TaCo<sub>2</sub>Be in No. 225 by PBE => E<sub>f</sub> -0.27 eV per atom
LaIn<sub>3</sub> in No. 221 by r2SCAN => shear modulus of elasticity 29 GPa, Young's modulus (Y) 75 GPa
LuTaO3(TeO3) in Pna21 by r²SCANh => E<sub>f</sub> -2.62 eV per atom
InTeI in P21/c by rev-vdW-DF2 => V/N 38.9 Å³/atom [lab value: volume 38.96 Å³/atom (diffraction)]
Mg<sub>4</sub>CdZnN<sub>4</sub> in No. 65 by r2SCAN => calculated band gap 1.65 eV
LiF by PBE => V/N 8.4 Å³/atom [lab value: volume 8.17 Å³/atom (diffraction)]
Co<sub>3</sub>Pt<sub>4</sub>Cu in No. 123 by r2SCAN => calculated band gap 0.00 eV
FeTaO<sub>4</sub> in No. 109 by HSE06 => calculated minimum vertical gap between the valence and conduction bands 3.63 eV
ThMn<sub>4</sub>P<sub>2</sub> in No. 136 by r²SCAN+rVV10 => largest atomic magnetic moment 3.12 μ_B, spontaneous magnetization 0.00 T, magnitude of the spin polarization at the Fermi level 0.0 %, energy by which FM order is favored over the best competing order -99 meV per magnetic atom
hexagonal CsNiF3 in P63/mmc by PBE => largest atomic magnetic moment 1.63 μ_B, spontaneous magnetization 0.25 T, energy by which FM order is favored over the best competing order 0.0 meV per magnetic atom [lab value: ordered moment 2.26 μB (for Ni, neutron diffraction); CsNiF3 (phase not stated): saturation moment per atom 0.12 μB (4.2 K, not the form ordering near 2.7 K)]
LiNiPO<sub>4</sub>·3H<sub>2</sub>O in No. 143 by r²SCAN+U+rVV10 => E<sub>f</sub> -1.57 eV per atom
KPo in No. 194 by r²SCAN+rVV10 => net magnetization 0.00 μ_B/atom
NaCaZn<sub>2</sub>Ge<sub>2</sub> in No. 164 by r2SCAN => V/N 20.5 Å³/atom
FeAsO<sub>4</sub> in No. 109, transition: Néel by r²SCAN+rVV10 fit to orders => Curie-Weiss temperature from energy mapping -764 K, spin-wave bandwidth (total-energy mapping method) 49 meV, magnon speed from a fit to the energies of magnetic configurations 12.1 km s⁻¹
Y<sub>2</sub>HfTaN<sub>5</sub> in No. 8 by PBEsol => D<sub>calc</sub> 8.25 g/cc
InTaF6 in P-31c by PBE => E<sub>f</sub> -2.94 eV per atom